First-principles data

Ba₂Hf₇O₁₆ (R3̄) by DFT-PBEsol → a-axis lattice constant 6.397 angstrom, cell length c 26.87 angstrom
Sc₂GaN₃ (P3̄m1) by DFT-PBEsol → a-axis lattice constant 3.124 angstrom, cell length c 7.491 angstrom, crystal density 5.289 g/cc, average nearest-neighbor distance 2.183 angstrom, shortest interatomic distance 2.156 angstrom
MgZnSi₂O₆ (R3) by DFT-PBEsol → a-axis lattice constant 4.750 angstrom, cell length c 13.70 angstrom
cuprite (red copper oxide), N dopant on an O site (N_O), x_N = 25% by DFT-PBEsol → a-axis lattice constant 4.219 angstrom, ⟨d_NN⟩ (dopant site, 4-fold coordination) 1.800 angstrom, lattice volume change on a per-atom basis -0.947 %
KMnBi (P4/nmm) by DFT-r2SCAN → a-axis lattice constant 4.759 angstrom, cell length c 8.323 angstrom; vs observed: a = 4.747 Å (295 K, neutron powder diffraction)
Hf₃Zr₃Al₂N₂ (Amm2), Ga dopant on an Al site (Ga_Al) (site 1 of 2), x_Ga = 25% by DFT-PBEsol → a-axis lattice constant 8.835 angstrom, cell parameter along the b axis 3.316 angstrom, cell length c 11.35 angstrom, ⟨d_NN⟩ (dopant site, 8-fold coordination) 2.845 angstrom, lattice volume change on a per-atom basis -0.498 %
Mn3Ir (P63/mmc) by DFT-PBEsol → a-axis lattice constant 5.106 angstrom, cell length c 3.994 angstrom, crystal density 13.15 g/cc, average nearest-neighbor distance 2.433 angstrom, shortest interatomic distance 2.399 angstrom; vs observed: Mn3Ir (L12 (AuCu3 type), Pm-3m): density = 11070 kg/m³
K₂PdO₂ (Immm) by DFT-PBEsol → a-axis lattice constant 3.151 angstrom, cell parameter along the b axis 5.256 angstrom, cell length c 10.15 angstrom, crystal density 4.278 g/cc, average nearest-neighbor distance 2.258 angstrom, shortest interatomic distance 2.050 angstrom; vs observed: a = 8.523, b = 6.089, c = 3.119 Å (X-ray diffraction, on the paper's own axes), density = 4.436 g/cm³ (X-ray density, X-ray diffraction)
Pd₆Ge₂Si (P6̄), Ga dopant on a Ge site (Ga_Ge) (3-fold site), x_Ga = 25% by DFT-PBEsol → a-axis lattice constant 6.591 angstrom, cell length c 3.476 angstrom, ⟨d_NN⟩ (dopant site, 3-fold coordination) 2.445 angstrom, lattice volume change on a per-atom basis 0.058 %
TiSiC2 (R3m), Sb substituting for Si, 1 in 7 by DFT-PBEsol → a-axis lattice constant 3.196 angstrom, cell length c 16.19 angstrom, ⟨d_NN⟩ (dopant site, 4-fold coordination) 2.123 angstrom, lattice volume change on a per-atom basis 3.035 %
rock-salt BaS (Fm-3m), P substituting for S, 1 in 16 by DFT-PBEsol → a-axis lattice constant 6.370 angstrom, ⟨d_NN⟩ (dopant site, 6-fold coordination) 3.218 angstrom, lattice volume change on a per-atom basis 0.399 %
TaNbAsP (Pc), O dopant on an As site (O_As), x_O = 25% by DFT-r2SCAN → a-axis lattice constant 4.737 angstrom, cell parameter along the b axis 4.709 angstrom, cell length c 6.197 angstrom, ⟨d_NN⟩ (dopant site, 6-fold coordination) 2.453 angstrom, lattice volume change on a per-atom basis -4.283 %
InGaAl2P4 (Cm) by DFT-PBE → a-axis lattice constant 14.73 angstrom, cell parameter along the b axis 3.959 angstrom, cell length c 13.73 angstrom, interaxial angle β in the conventional cell 117.8 degrees
tetrapalladium sulfide (Pd₄S) (P4̄2₁c) by DFT-PBEsol → a-axis lattice constant 5.100 angstrom, cell length c 5.544 angstrom; vs observed: a = 5.115, c = 5.59 Å (tetragonal, Pd4Se type)
Cr3Si (Fm-3m) by DFT-PBEsol → a-axis lattice constant 5.639 angstrom
InGa₂AlO₆ (Cm) by DFT-PBEsol → a-axis lattice constant 12.42 angstrom, cell parameter along the b axis 3.097 angstrom, cell length c 5.923 angstrom, crystal density 5.653 g/cc, average nearest-neighbor distance 1.881 angstrom, mean Al–neighbor distance (6 nearest neighbors) 1.972 angstrom
trigonal elemental selenium by DFT-PBEsol → a-axis lattice constant 4.036 angstrom, cell length c 5.127 angstrom; vs observed: a = 4.35, c = 4.96 Å (hexagonal (gray, γ), 291 K)
HfZrN₂ (P6̄m2), P dopant on a N site (P_N), 1 in every 18 substituted by DFT (LDA) → a-axis lattice constant 3.153 angstrom, cell length c 5.433 angstrom, ⟨d_NN⟩ (dopant site, 6-fold coordination) 2.397 angstrom, lattice volume change on a per-atom basis 2.872 %
HfZrH₄ (Imma) by DFT-r2SCAN → a-axis lattice constant 6.453 angstrom, cell parameter along the b axis 10.25 angstrom, cell length c 6.460 angstrom
tin(II) oxide (SnO), atomically thin sheet by DFT-PBEsol → a-axis lattice constant 3.782 angstrom, thickness between the outermost atoms 2.355 angstrom
Al₂Ir (P4/mmm), Ag dopant on an Ir site (Ag_Ir), 1 in every 8 substituted by DFT-PBE → a-axis lattice constant 4.322 angstrom, cell length c 2.814 angstrom, ⟨d_NN⟩ (dopant site, 10-fold coordination) 2.673 angstrom, lattice volume change on a per-atom basis 1.634 %
Ga₃PAs₂ (P3m1), Se dopant on an As site (Se_As) (site 3 of 4), x_Se = 25% by DFT (LDA) → a-axis lattice constant 3.971 angstrom, cell length c 19.11 angstrom, ⟨d_NN⟩ (dopant site, 4-fold coordination) 2.482 angstrom, lattice volume change on a per-atom basis 2.360 %
zinc-blende SiGe, Ga dopant on a Si site (Ga_Si), x_Ga = 12.5% by DFT-PBE → a-axis lattice constant 5.633 angstrom, ⟨d_NN⟩ (dopant site, 4-fold coordination) 2.453 angstrom, lattice volume change on a per-atom basis 1.109 %
alpha-aluminium trifluoride (R3̄c) by DFT-PBEsol → a-axis lattice constant 4.941 angstrom, cell length c 12.58 angstrom, crystal density 3.147 g/cc, average nearest-neighbor distance 1.818 angstrom, shortest interatomic distance 1.818 angstrom; vs observed: a = 4.925, c = 12.448 Å (diffraction), density = 3.197 g/cm³ (293 K)
fluorite-type cobalt disilicide (Fm3̄m), Ni dopant on a Co site (Ni_Co), 1 in every 8 substituted by DFT-PBE → a-axis lattice constant 5.364 angstrom, ⟨d_NN⟩ (dopant site, 8-fold coordination) 2.348 angstrom, lattice volume change on a per-atom basis 0.336 %
bismuth antimonate (BiSbO₄) (Cmmm) by DFT-r2SCAN → a-axis lattice constant 7.138 angstrom, cell parameter along the b axis 7.343 angstrom, cell length c 3.267 angstrom
Mg₂CdHgTe₄ (Cm) by DFT-PBE → a-axis lattice constant 15.42 angstrom, cell parameter along the b axis 4.662 angstrom, cell length c 8.021 angstrom, crystal density 5.103 g/cc, average nearest-neighbor distance 2.830 angstrom, interaxial angle β in the conventional cell 100.2 degrees
ruthenium monoaluminide (RuAl), (110) slab, with a thickness of about 8 Å by DFT-PBE → a-axis lattice constant 3.003 angstrom, cell parameter along the b axis 4.247 angstrom, average nearest-neighbor distance 2.589 angstrom, thickness between the outermost atoms 6.338 angstrom
germanium(II) selenide (GeSe), atomically thin sheet by DFT-PBE → a-axis lattice constant 3.975 angstrom, average nearest-neighbor distance 2.542 angstrom, thickness between the outermost atoms 2.590 angstrom, mean Se–neighbor distance (3 nearest neighbors) 2.620 angstrom
stannic sulfide (SnS₂) (Fd3̄m) by DFT-PBEsol → a-axis lattice constant 10.35 angstrom, crystal density 4.376 g/cc, average nearest-neighbor distance 2.572 angstrom, shortest interatomic distance 2.572 angstrom; vs observed: SnS2 (P-3m1): density = 4.5 g/cm³ (288 to 298 K)
GaSn (I4̄m2), Bi dopant on a Sn site (Bi_Sn), 1 in every 16 substituted by DFT-PBE → a-axis lattice constant 5.551 angstrom, cell length c 3.134 angstrom, ⟨d_NN⟩ (dopant site, 6-fold coordination) 3.048 angstrom, lattice volume change on a per-atom basis 0.663 %
Ti₃Ta₃Al₂C₄ (P3̄m1), Ga dopant on an Al site (Ga_Al), x_Ga = 25% by DFT-PBE → a-axis lattice constant 3.099 angstrom, cell length c 18.87 angstrom, ⟨d_NN⟩ (dopant site, 12-fold coordination) 2.974 angstrom, lattice volume change on a per-atom basis -0.175 %